Calculated properties

compound & space group & case & functional & calculated band gap [eV] & lab value \\
\hline
orthorhombic iridium indium boride (Ir$_2$In$_2$B) & Immm, orthorhombic & at 1.5 GPa & r2SCAN & 0.00 & - \\
TiGaAl & P-6m2 & - & HSE06 & 0.00 & - \\
tetragonal tin cadmium mercury selenide (SnCd$_2$Hg$_2$Se$_5$) & I-4m2, tetragonal & - & PBEsol & 0.00 & - \\
monoclinic cesium barium cadmium selenide (Cs$_2$BaCd$_2$Se$_4$) & C2/m, monoclinic & +3.6% uniaxial strain along [100] & GLLB-SC & 3.17 & - \\
triclinic KYIn$_2$I$_5$Cl & P1, triclinic & - & BEEF-vdW & 2.94 & - \\
triclinic Ca$_2$V$_2$O$_7$ (calcium pyrovanadate) & P-1, triclinic & -1% biaxial strain in the (001) plane & HSE06 & 4.59 & unstrained Ca2V2O7 (P-1): band gap 2.67 eV (powder, UV-visible absorption edge) \\
monoclinic rubidium potassium gold antimonide (RbKAuSb) & P2$_1$/m, monoclinic & on the lattice of RbKAuAs & HSE06 & 1.52 & - \\
CaAu2Ga3 & P6/mmm & - & PBEsol & 0.00 & - \\
monoclinic SrCaTi$_2$SnO$_8$ & Cm, monoclinic & - & mTASK & 4.18 & - \\
TaPd & P4/mmm & - & vdW-DF-cx & 0.00 & - \\
Au3In4 & Cmmm & - & HSE06 & 0.00 & - \\
orthorhombic Zn$_2$PN$_3$ & Cmc2$_1$, orthorhombic & +1% biaxial strain in the (010) plane & r2SCAN+D4 & 3.01 & Zn2PN3 (Cmc21): optical gap 3.7 eV (at an unstated temperature, by diffuse reflectance spectroscopy, on a powder) \\
monoclinic Ba$_3$SrZn$_2$P$_2$Sb$_2$ & Pm, monoclinic & - & HSE06 & 1.05 & - \\
trigonal strontium magnesium antimonide (SrMg$_5$Sb$_4$) & P-3m1, trigonal & - & TPSS & 0.54 & - \\
trigonal Sn$_2$NbS$_3$Se$_3$ & P3m1, trigonal & at 2 GPa & BEEF-vdW & 0.00 & - \\
tetragonal barium scandium gallium telluride (BaScGaTe$_4$) & P-42m, tetragonal & - & Hartree-Fock & 7.90 & - \\